Simulation summary

When a nitrogen-for-oxygen substitution (N$_{O}$) (next to 1 I) in Rb$_2$O$_6$IBr (R3m) (16.7% N) is calculated with DFT-PBEsol, the unit cell dimension a is 6.283 Å, the c-axis length is 16.05 Å, the mean separation between the doped site and its nearest neighbour (NN) is 1.905 Å and the ΔV/V (per-atom volumes) is 1.918 %. When In2Ga2AlP5 (Cm) is calculated with DFT-PBE, the unit cell dimension a is 6.959 Å, the lattice constant b is 4.018 Å and the c-axis length is 16.63 Å. We ran DFT (LDA) on WMo$_2$ (P$\bar{3}$m1) and found that its unit cell dimension a is 4.412 Å, its c-axis length is 2.700 Å, its density ρ is 13.71 g cm⁻³, its average distance from each atom to its closest neighbor is 2.699 Å and its minimum nearest-neighbour distance is 2.699 Å. We ran DFT-PBEsol on ZrW2 (Fd-3m) and found that its unit cell dimension a is 7.583 Å. In the lab, it shows a = 7.621 Å (C15). We ran DFT-PBEsol on a magnesium-for-gallium substitution (Mg$_{Ga}$) in In$_2$GaAs$_2$Sb (P3m1) (1 in 4) and found that its unit cell dimension a is 4.291 Å, its c-axis length is 10.72 Å, its average distance from the impurity site to the 4 nearest atoms is 2.616 Å and its ΔV/V (per-atom volumes) is 0.408 %. We ran DFT (r2SCAN) on W$_2$Mo$_2$Ge$_3$Si$_5$ (Pm) and found that its unit cell dimension a is 4.592 Å, its lattice constant b is 4.599 Å and its c-axis length is 7.968 Å. When a boron-for-silicon substitution (B$_{Si}$) (site 2 of 4) in CSi$_7$ (P$\bar{4}$m2) (1 in 28) is calculated with DFT (r2SCAN), the unit cell dimension a is 3.595 Å, the c-axis length is 10.39 Å, the average distance from the impurity site to the 4 nearest atoms is 2.021 Å and the ΔV/V (per-atom volumes) is -3.276 %. When an arsenic-for-selenium substitution (As$_{Se}$) (next to 4 Zn) in ZnCdSe$_2$ (P3m1) (6.25% As) is calculated with DFT-PBE, the unit cell dimension a is 4.193 Å, the c-axis length is 13.99 Å, the average distance from the impurity site to the 4 nearest atoms is 2.464 Å and the ΔV/V (per-atom volumes) is -0.171 %. When WSTe (P-6m2) is calculated with PBE+D3(BJ), the unit cell dimension a is 3.308 Å and the c-axis length is 12.94 Å. We ran DFT-PBEsol on a free-standing 2D crystal of MoWS$_4$ and found that its unit cell dimension a is 3.144 Å, its average distance from each atom to its closest neighbor is 2.394 Å, its distance between the outermost atomic planes is 3.126 Å, its mean Mo–neighbor distance (6 nearest neighbors) is 2.395 Å and its mean W–neighbor distance (6 nearest neighbors) is 2.395 Å. When LiBiO3 (R-3c) is calculated with DFT-PBE, the unit cell dimension a is 5.452 Å, the c-axis length is 14.46 Å, the density ρ is 7.067 g cm⁻³, the average distance from each atom to its closest neighbor is 1.966 Å and the minimum nearest-neighbour distance is 1.923 Å. When Al substituting for Mn in MnNi3O4 (P2/m) (1 in 4) is calculated with DFT-PBEsol, the unit cell dimension a is 2.970 Å, the lattice constant b is 5.852 Å, the c-axis length is 4.150 Å, the average distance from the impurity site to the 6 nearest atoms is 1.931 Å and the ΔV/V (per-atom volumes) is -0.760 %. We ran DFT-PBE on a nitrogen-for-oxygen substitution (N$_{O}$) (next to 1 La and 2 Y) in LaYO$_3$ (Cm) (11.1% N) and found that its unit cell dimension a is 13.64 Å, its lattice constant b is 3.793 Å, its c-axis length is 9.270 Å, its average distance from the impurity site to the 3 nearest atoms is 2.350 Å and its ΔV/V (per-atom volumes) is 1.337 %. When Ca$_2$PI (R$\bar{3}$m) is calculated with DFT (r2SCAN), the unit cell dimension a is 4.307 Å and the c-axis length is 22.29 Å. Measurements on it find a = 4.31 Å. We ran DFT-PBE on a selenium-for-iodine substitution (Se$_{I}$) in NaCl-type KI (1 in 16) and found that its unit cell dimension a is 7.168 Å, its average distance from the impurity site to the 6 nearest atoms is 3.510 Å and its ΔV/V (per-atom volumes) is -0.822 %. When a manganese-for-titanium substitution (Mn$_{Ti}$) in ZrTiPt$_6$ (P6$_3$/mmc) (1 in 4) is calculated with DFT-PBEsol, the unit cell dimension a is 5.582 Å, the c-axis length is 9.102 Å, the average distance from the impurity site to the 12 nearest atoms is 2.803 Å and the ΔV/V (per-atom volumes) is -0.094 %. We ran DFT (r2SCAN) on Si substituting for Al in Sr3AlAs3 (Cmce) (1 in 4) and found that its unit cell dimension a is 19.23 Å, its lattice constant b is 6.576 Å, its c-axis length is 12.72 Å, its average distance from the impurity site to the 4 nearest atoms is 2.443 Å and its ΔV/V (per-atom volumes) is -0.454 %. We ran DFT-PBEsol on a film with its surfaces parallel to the (010) planes of Si$_2$N$_2$O (about 8 Å thick) and found that its unit cell dimension a is 4.865 Å, its lattice constant b is 8.921 Å, its average distance from each atom to its closest neighbor is 1.648 Å and its distance between the outermost atomic planes is 6.962 Å. When Heusler LaAg$_2$In is calculated with DFT (r2SCAN), the unit cell dimension a is 7.200 Å, the density ρ is 8.355 g cm⁻³, the average distance from each atom to its closest neighbor is 3.118 Å and the mean In–neighbor distance (8 nearest neighbors) is 3.118 Å. In experiments on it, a = 7.156 Å (diffraction). When MoSSe (P-6m2) (under +2% of biaxial strain in the (0001) plane) is calculated with rev-vdW-DF2, the unit cell dimension a is 3.275 Å and the c-axis length is 12.60 Å. When KInTe$_2$ (I4/mcm) is calculated with DFT-PBEsol, the unit cell dimension a is 8.535 Å, the c-axis length is 7.254 Å, the density ρ is 5.143 g cm⁻³, the average distance from each atom to its closest neighbor is 3.020 Å and the mean In–neighbor distance (4 nearest neighbors) is 2.818 Å. When it is measured, a = 8.598, c = 7.312 Å (296 K, diffraction). We ran DFT-PBE on Hf substituting for Zr (next to 3 C and 3 N) in Zr4CN3 (R-3m) (1 in 16) and found that its unit cell dimension a is 3.272 Å, its c-axis length is 32.05 Å, its average distance from the impurity site to the 6 nearest atoms is 2.305 Å and its ΔV/V (per-atom volumes) is -0.239 %. When Cd$_2$ZnS$_2$Se (Imm2) is calculated with DFT-PBE, the unit cell dimension a is 4.112 Å, the lattice constant b is 4.146 Å and the c-axis length is 17.73 Å. We ran DFT (r2SCAN) on a free-standing 2D crystal of SnGeSe$_4$ and found that its unit cell dimension a is 3.722 Å, its lattice constant b is 6.462 Å, its average distance from each atom to its closest neighbor is 2.603 Å, its distance between the outermost atomic planes is 3.099 Å and its mean Se–neighbor distance (3 nearest neighbors) is 2.642 Å.